Crystal & Symmetry & Case & Method & Remark & Result & experiment \\
\hline
Cu₃Cr & Pm3̄m & - & DFT (LDA) & not the ground state & mean density of states in a window of roughly ±0.4 eV centred on E_F 0.652 states/eV per atom; spin polarisation near the Fermi level 1.52 %; highest spin magnetic moment among all atomic sites 3.039 μ_B & - \\
2H-niobium(IV) sulfide & - & - & DFT (LDA) & - & mean density of states in a window of roughly ±0.4 eV centred on E_F 0.719 states/eV per atom & - \\
Fe2Co2PtNi & P6/mmm & 2 + 2 superlattice & DFT-PBEsol & - & mean density of states in a window of roughly ±0.4 eV centred on E_F 1.116 states/eV per atom; spin polarisation near the Fermi level -18.24 %; highest spin magnetic moment among all atomic sites 2.109 μ_B; μ_orb of the most magnetic element 0.042 μ_B & - \\
SnGaAu₂Ba₂ & P2₁/c & 2/2 superlattice & r2SCAN+SOC & - & mean density of states in a window of roughly ±0.4 eV centred on E_F 0.580 states/eV per atom & - \\
Au₂KCsCl₈ & C2 & 1/1 superlattice & DFT-HSE06 & - & mass density 3.638 g/cm3; mean nearest-neighbour (NN) spacing 2.494 Å; unit-cell edge length a 12.74 Å; unit-cell parameter b 5.940 Å; c 10.47 Å; lattice angle β of the conventional cell 101.8 degrees & - \\
MoWAs₂Br₂ & P3m1 & - & PBEsol+DMFT & - & maximum dynamically screened moment of a d shell in the paramagnetic state 0.060 μ_B; largest instantaneous d-electron local moment 1.717 μ_B & - \\
Al₄Co₆NiFe & Pmmm & 2/2 superlattice & PET-OMat-S (machine-learned potential) & - & volume per atom 11.5 Å³ per atom & - \\
HfTiBr6 & P-31m & - & r2SCAN+D3(BJ) & - & volume per atom 29.3 Å³ per atom & - \\
Zr₂B & R3̄m & - & DFT-r2SCAN & - & calculated band gap 0.00 eV & - \\
ordered TiSe₀.₅S₀.₅ & P6̄m2 & 4/4 superlattice & DFT-PBEsol & - & volume per atom 15.4 Å³ per atom & - \\
ordered Cd₀.₅Hg₀.₅S & R3m & - & mBJ & - & average electron effective mass 0.17 m₀ & - \\
PbCoMnZr & F4̄3m & - & DFT-HSE06 & not the ground state & highest spin magnetic moment among all atomic sites 3.920 μ_B & - \\
Pt₂FeMo & P4/mmm & - & DFT (LDA) & doubtful & E_MAE (easy axis > 0) 0.070 meV/atom; volumetric magnetocrystalline anisotropy K_mc (positive for easy axis, negative for easy plane) 0.813 MJ/m³ & - \\
AuPtTaMg & P4mm & 1/1 superlattice & TPSS & - & volume per atom 16.7 Å³ per atom & - \\
BiSn₂Cu₄Sb & P6̄m2 & 1/1 superlattice & DFT-r2SCAN & - & mean density of states in a window of roughly ±0.4 eV centred on E_F 0.365 states/eV per atom & - \\
LaCeAu₂Sb₂Bi₂ & Pmm2 & 1/1 superlattice & MACE-MPA-0 (machine-learned potential) & - & Hill shear modulus 27.21 GPa; Hill-averaged Young's modulus 70.97 GPa; highest Gamma-point phonon wavenumber of the calculated cell 122.8 cm-1; ν (Hill average) 0.304; polycrystalline longitudinal sound velocity 3.066 km/s; aggregate shear-wave velocity V_S 1.626 km/s & - \\
CrCoCuIn & P4/nmm & 1 + 1 superlattice & PBEsol+DMFT & - & calculated band gap 0.00 eV & - \\
PtNiLa₂Ge₄ & Amm2 & 1/1 superlattice & DFT-r2SCAN & - & ΔE_f -0.91 eV per atom & - \\
AlB2-type calcium disilicide & - & - & optPBE-vdW & - & volume per atom 20.8 Å³ per atom & CaSi2 (P-3m1): volume = 22.25 Å³/atom (diffraction) \\
FeIr4ZnGa2 & P4/mmm & - & DFT-HSE06 & - & calculated band gap 0.00 eV & - \\
SnCu₂Zr₂SiP₂ & P4̄m2 & - & PET-MAD-S 1.6 (machine-learned potential) & - & bulk modulus B 126 GPa & - \\
Cu₄Pd₆ZnMg & P3̄m1 & 2/2 superlattice & DFT-PBEsol & - & volume per atom 13.4 Å³ per atom & - \\
InAlPt & P4/mmm & 2/2 superlattice & DFT-PBEsol & - & bulk modulus B 122 GPa & - \\
BaCaAg4Ge4 & P4/nmm & 2 + 2 superlattice & DFT-PBEsol & - & volume per atom 21.0 Å³ per atom & - \\